Simulation summary

Heusler SnCo2V, Bi at the Sn position (Bi_Sn), 1 in every 8 substituted; GGA-PBEsol; ΔE_sub: 1.8 eV
indium monoarsenide, (110)-oriented film, with a thickness of about 9 Å; HSE06@PBE; calculated band gap: 1.4 eV
clinosafflorite (cobalt diarsenide); GGA-PBEsol; ΔHf: -0.4 eV atom⁻¹; vs measured: formation enthalpy -92.1 kJ/mol
MgSr2B2O6 in C2/m, (100)-oriented surface, thickness t = 11.8 Å; PBE0@PBE; VBM depth below vacuum: 6.2 eV
TiSi in Cmmm, Sc substituting for Ti, 1 in 16; PET-OMAD-S (machine-learned potential); ΔE_sub: 0.2 eV
PdNiSi in P-62m; DFT-LDA; unit-cell edge length a: 6.031 Å; c lattice constant: 3.425 Å
iridium silver silicide (IrAgSi2) in Pmn2_1, neutral Si interstitial (Si_i), 32-site supercell; DFT-LDA; electronic density of states near the Fermi level (within about 0.4 eV): 0.295 states/eV per atom
ordered Hf0.2Zr0.8N in Immm; r2SCAN+rVV10; electronic density of states near the Fermi level (within about 0.4 eV): 0.300 states/eV per atom
In6Se5S in Cm, sheet, 2 layers; vdW-DF-cx; calculated band gap: 1.2 eV
carborundum in P6_3/mmc, (10-10)-oriented surface, thickness t = 12.4 Å; r2SCAN+D3(BJ); electronic density of states near the Fermi level (within about 0.2 eV): 0.345 states/eV per atom
gallium aluminum arsenide (Ga2AlAs3) in P3m1, Fe at the Ga position (Fe_Ga) (site 1 of 2), 1 in every 8 substituted; r2SCAN meta-GGA; unit-cell edge length a: 4.013 Å; c lattice constant: 9.801 Å; average nearest-neighbor distance at the 4-coordinate dopant site: 2.432 Å; volumetric strain based on volume per atom: -0.057 %
K4NaCl5 in R-3m, (11-20) surface, 4.4 Å film; WC; surface energy: 0.3 J/m²
ZnCdSiO4 in Imma; r2SCAN meta-GGA; electron effective mass: 0.30 m_0
chalcopyrite cadmium germanium diarsenide, (110)-oriented surface, thickness t = 4.2 Å; GGA-PBEsol; VBM depth below vacuum: 5.4 eV
NiCoB2 in P21/m, (001) surface, 16.0 Å film; PET-OMat-S (machine-learned potential); surface energy: 2.1 J/m²
AlGaNAs in P3m1, neutral As vacancy (V_As) (next to 1 Al and 3 Ga), 32-atom host supercell, chemical potentials taken from the elemental phases; PET-OMat-S (machine-learned potential); E_form: 1.0 eV
cadmium zinc telluride (Cd2ZnTe3) in I-4m2, Cu at the Zn position (Cu_Zn), 1 in every 5 substituted; PBE0; calculated widest band gap in the vicinity of the Fermi level: 1.351 eV; largest local spin magnetic moment μ_spin: 0.088 Bohr magnetons
Au2CuSn3 in R-3c, (11-20) surface, 3.7 Å film; GGA-PBE; workfunction: 4.2 eV
intermetallic NiRu in P4/mmm, (110)-oriented surface, thickness t = 10.9 Å; r2SCAN+rVV10; electronic density of states near the Fermi level (within about 0.2 eV): 1.397 states/eV per atom
diantimony tritelluride, neutral Te vacancy (V_Te) (3-fold site) in a sheet, 35-site supercell; GGA-PBE; electron affinity χ: 4.3 eV
hafnium zirconium platinum sulfide (HfZrPtS6), neutral Hf vacancy (V_Hf) in a sheet, 36-site supercell; r2SCAN+rVV10; VBM depth below vacuum: 6.8 eV
intermetallic CoNiCu in I4mm, (100)-oriented surface, thickness t = 4.9 Å; GGA-PBE; electronic density of states near the Fermi level (within about 0.2 eV): 1.274 states/eV per atom; spin polarization near EF: -70.76 %; largest local spin magnetic moment μ_spin: 1.891 Bohr magnetons
MoTe2 in P21/m, sheet, 1 layer; PBE+D3(BJ); mean NN distance: 2.731 Å; geometric thickness (center to center of the outermost atoms): 4.144 Å; unit-cell edge length a: 3.374 Å; unit-cell parameter b: 6.345 Å
indium niobium silicide (InNbSi2) in R3m, (11-20)-oriented surface, thickness t = 5.2 Å; PET-MAD-S 1.6 (machine-learned potential); surface energy: 1.0 J/m²
BaPI in Cc, (010)-oriented surface, thickness t = 10.2 Å; GGA-PBE (remark: doubtful: the cells may differ in a second way, such as a distortion that only some of them made, so their differences needn't come from the stated change); surface energy: -0.4 J/m²
Sc2Ge4InGaTe10 in P3m1; r2SCAN+rVV10 (remark: doubtful: the cell and its end members may not have kept one structure); mixing energy relative to ScGe2InTe5 and ScGe2GaTe5 in the P3m1 structure: 1.784 meV atom⁻¹
intermetallic FeCo2 in P-6m2, (11-20)-oriented surface, thickness t = 7.3 Å; rev-vdW-DF2; net magnetization: 2.0 Bohr magnetons per atom
iron tribromide in R-3, nanosheet, 2-layer stack; GGA-PBE; net magnetization: 1.2 Bohr magnetons per atom
yttrium scandium aluminum nitride (YScAl2N4) in P2/m, neutral Al on the Sc site (Al_Sc), 32-atom host supercell, chemical potentials taken from the elemental phases; PET-OMat-S (machine-learned potential); E_form: 2.0 eV
intermetallic Cu3Sn in Pmmn, (100)-oriented surface, thickness t = 4.3 Å; GGA-PBEsol; calculated band gap: 0.0 eV; vs measured: bulk Cu3Sn (Cmcm): band gap 0 eV (metallic, no gap)
vacancy-ordered double perovskite Cs2PbCl6 in Fm-3m, Sb substituting for Pb, 1 in 4; GGA-PBE; calculated widest band gap in the vicinity of the Fermi level: 3.335 eV; calculated E_LUMO − E_HOMO: 0.000 eV
HfSnSe4 in C2/m; PBE+D3(BJ); volume: 25 A^3/atom